Computed values

DFT-HSE06 run on InGaPAs (Pmm2), (010) surface, 6.1 Å film finished: ionization potential = 5.28 eV
vdW-DF2 run on tetragonal lanthanum palladium silicide LaPdSi (I4_1md), (110) surface plane, film thickness 12.0 Å (remark: doubtful: it includes the strain energy of another functional's geometry) finished: surface energy = 1.01 J/m2
DFT-PBEsol run on PdAuIn2 intermetallic, (110)-oriented film, around 12 angstroms thick, outermost indium swapped out for antimony (remark: doubtful) finished: density of states within about 0.2 eV of the Fermi level = 0.330 states/eV per atom
DFT-r2SCAN run on H2Cd2O3, neutral H monovacancy (V_{H}) in a sheet, 28 atoms per supercell, pure elements as reference finished: formation energy = 2.84 eV
LDA+SOC run on orthorhombic uranium molybdenum carbide UMoC2 (Pnma), W dopant on a Mo site (W_{Mo}), with 25% tungsten finished: density of states within about 0.4 eV of the Fermi level = 0.989 states/eV per atom
DFT-PBEsol run on cubic NbCo2 intermetallic (Fd-3m), Cr dopant on a Nb site (Cr_{Nb}), 1 out of 8 finished: density of states within about 0.4 eV of the Fermi level = 1.468 states/eV per atom, spin polarisation near the Fermi level = -5.36 %, largest spin moment on one atom = 2.277 μB
HSEsol run on orthorhombic titanium vanadium oxide TiVO4 (Imm2) finished: theoretical band gap = 0.95 eV
DFT-PBEsol run on Hf4Ru7Si6 (Im-3m), neutral Hf vacancy, 34-atom cell, from the pure elements finished: formation energy = 4.56 eV
DFT-HSE06 run on tetragonal ordered Sr4As0.5P2.5 (I-4), Ca dopant on a Sr site (Ca_{Sr}) (site 1 of 2), with 6.25% calcium finished: density of states within about 0.4 eV of the Fermi level = 0.719 states/eV per atom
HSE12+SOC run on orthorhombic YTaN2O (Pmc2_1) finished: theoretical band gap = 3.97 eV [experiment: YTaN2O (alloy, Pnma): band gap = 2.1 eV (diffuse reflectance)]
DFT-PBEsol run on hexagonal tungsten tetraboride (P6_3/mmc), (10-10) surface plane, film thickness 10.2 Å finished: theoretical band gap = 0.00 eV
mBEEF run on MgPrNi4 (F-43m) finished: density of states within about 0.4 eV of the Fermi level = 1.067 states/eV per atom, spin polarisation near the Fermi level = 65.87 %, largest spin moment on one atom = 2.053 μB